Simulation summary

Calculations on a (010)-oriented surface of MnFe₃Co in Cm, no. 8 (film 5.9 angstroms in thickness) with HSE (remark: doubtful) yield a work function Φ of 4.7 eV. With GGA-PBEsol, we obtain for AgCuFe₂O₄ in P6̄m2, no. 187 (remark: doubtful: it relaxed to a cell whose proportions differ from the given one's by over 8%) a DOS within ~0.4 eV of E_F of 0.645 states/eV per atom, a spin polarization around the Fermi energy of -83.30 % and a highest spin moment of any atom of 0.980 μ_B. With HSE, we obtain for P substituting for Ge (next to 4 Sn) in Si5Ge2Sn3 in Imm2 (1 in 6) a calculated maximum bandgap in the neighbourhood of the Fermi energy of 0.593 eV and a calculated E_LUMO − E_HOMO of 0.000 eV. Calculations on a (112̄0)-oriented surface of CaTiSb₂ in R3m, no. 160 (film 6.0 angstroms in thickness) with r²SCAN yield a mean distance to the closest neighbouring atom of 2.796 angstrom, a height difference between the highest and lowest nuclei in the film of 4.771 angstrom and a smallest interatomic separation of 2.658 angstrom. Calculations on the Nb_Bi defect in Bi₄Si₃O₁₂ (bismuth orthosilicate) in I4̄3d, no. 220 (1/8 substitution) with DFT-LDA yield a net μ_spin per cell of 2 μ_B and a highest spin moment of any atom of 0.844 μ_B. With r²SCAN, we obtain for the Sc_W defect in tetragonal calcium wolframate (1/8 substitution) a net μ_spin per cell of 3 μ_B and a highest spin moment of any atom of 0.613 μ_B. Calculations on HfWN in P3m1, no. 156 with GGA-PBEsol yield a DOS within ~0.2 eV of E_F of 0.294 states/eV per atom, a Fermi-surface average of v_F of 6.525 10⁵ m/s, a Hill-averaged shear modulus G_H of 136.2 GPa, a VRH-averaged elastic modulus E of 348.4 GPa, a stiffness matrix element C11 of 453.8 GPa and a stiffness matrix element C12 of 122.6 GPa. Calculations on a (100)-oriented surface of TiSiC₂ in P4̄m2, no. 115 (film 7.9 angstroms in thickness) with HSE12s yield a calculated lowest direct bandgap of 1.172 eV. Calculations on the neutral Cᵢ defect in VTaC₂ in P3, no. 143 (simulation box of 36 atoms) with HSE yield a DOS within ~0.4 eV of E_F of 0.292 states/eV per atom. Calculations on a (110)-oriented surface of ScAgZn₂ in Fm3̄m, no. 225 (film 4.5 angstroms in thickness) with r2SCAN+SOC (remark: doubtful: it includes the strain energy of another functional's geometry) yield a surface energy of 1.2 J/m². With HSE, we obtain for the (001) surface of MgRhIn2 in Cmcm (12.6 Å film) (remark: doubtful: it includes the strain energy of another functional's geometry) a surface energy of 1.0 J/m². With HSE, we obtain for In3Ga5As7Sb in P1 a calculated E_LUMO − E_HOMO of 0.198 eV. With PET-OMat-S (machine-learned potential), we obtain for La₂NiSn₄ in Amm2, no. 38 a formation energy per atom of -0.7 eV atom⁻¹. Calculations on the (0001) surface of BaAu3Bi3 in P63/m (12.0 Å film) with HSE yield a DOS within ~0.2 eV of E_F of 0.231 states/eV per atom. Calculations on a neutral In-on-As antisite (site 1 of 4) in In3GaAs4 in P3m1 (32-atom cell, from the pure elements) with PET-OMAD-S (machine-learned potential) yield an E_f of 1.9 eV. With PBEsol0, we obtain for the Rh_Sr defect in Sr₂SnO₄ (distrontium stannate) in P4₂/ncm, no. 138 (1/8 substitution) a calculated maximum bandgap in the neighbourhood of the Fermi energy of 3.027 eV, a calculated E_LUMO − E_HOMO of 3.027 eV, a net μ_spin per cell of 1 μ_B and a highest spin moment of any atom of 0.770 μ_B. In the lab, undoped Sr2SnO4 (Cmce) shows an optical gap of 4.6 eV (roughly, at an unstated temperature, by optical absorption).